First-principles data

Formula	Space group	System	observed	Theory	Remark	Result
α-Cs₃Sb₂Cl₉	P321	Vac_Cs (q = 0) center (site 2 of 2), 28-site supercell, all Δμ = 0 relative to the elemental phases	-	GGA-PBE	-	formation energy 4.16 eV
Al5InGa2P6As2	P1	-	-	r2SCAN+rVV10	doubtful: it includes the strain energy of another functional's geometry	formation energy -0.59 eV per atom
(010) Ta₂CSe surface	Imm2	film 9.7 angstroms in thickness	-	r²SCAN	-	density of states within about 0.2 eV of the Fermi level 0.520 states/eV per atom
(11-20) AgHF₂ surface	R-3m	film 5.5 angstroms in thickness	-	GGA-PBEsol	-	electron affinity 3.92 eV
CsRbO6Cl2	R3m	-	-	GGA-PBE	-	elastic constant C44 7.34 GPa; highest zone-centre vibration of the computed cell 898.7 cm⁻¹; energy of mixing from RbO3Cl and CsO3Cl in the R3m structure 2.819 meV/atom; Poisson's ratio (Hill average) 0.268; longitudinal speed of sound in a polycrystal 2.246 km/s; transverse speed of sound in a polycrystal 1.265 km/s
PtPdCs₄C₄	P-3m1	Ba_Cs center (15-fold site), dopant: Ba, 25%	-	r²SCAN	doubtful	net spin moment of the cell 0.205 μB; largest spin moment on one atom 0.026 μB
(001) MnP-type VS surface	-	film 11.4 angstroms in thickness	-	GGA-PBE	-	density of states within about 0.2 eV of the Fermi level 0.839 states/eV per atom
Si₄C₃Ge	Amm2	As_Ge center, 1-in-4 replacement	-	r²SCAN	-	lattice constant a 3.146 Å; lattice constant b 6.660 Å; lattice constant c 9.470 Å; mean distance from the doped site to its 4 nearest neighbours 2.263 Å; change in volume per atom -1.544 %
HfTa2C3	P2/m	neutral Ta vacancy (site 2 of 3), 24-atom cell	-	GGA-PBEsol	-	mean outward shift of the defect site's first shell of neighbours 0.068 Å; largest shift of a host atom 0.089 Å
SnSi₂O₆	C2	Cl_O center (site 2 of 3), 1-in-24 replacement	-	GGA-PBEsol	-	substitution energy 4.47 eV
SnPbO₂	P4/nmm	-	-	rev-vdW-DF2	-	volume 19.3 Å³ per atom
CdGeCl6	R3	sheet, 2 layers	-	HSE06@PBE	doubtful	electron affinity 4.95 eV
BiSbSe2Te	R3m	sheet, 1 layer	bulk BiSbSe2Te (alloy, R-3m): band gap 0.16 eV (300 K, onset of infrared transmittance)	GGA-PBEsol	-	theoretical band gap 0.76 eV
Cu2ZnTiSe4	C2	-	-	GGA-PBEsol	-	lattice constant a 7.874 Å; lattice constant b 11.09 Å; lattice constant c 5.568 Å; density 5.370 g/cm³; mean distance to the nearest neighbour 2.397 Å; mean distance from Ti to its 4 nearest neighbours 2.413 Å
(010) InTe surface	C2/m	film 4.4 angstroms in thickness	-	PBE+D3(BJ)	-	electron affinity 4.28 eV
SnSiC2	P3m1	P substituting for Si (site 1 of 3), 1 in 9	-	rSCAN	doubtful: the moment doesn't fit the electron count, so bands are partly filled on this k-mesh	net spin moment of the cell 0.606 μB; largest spin moment on one atom 0.041 μB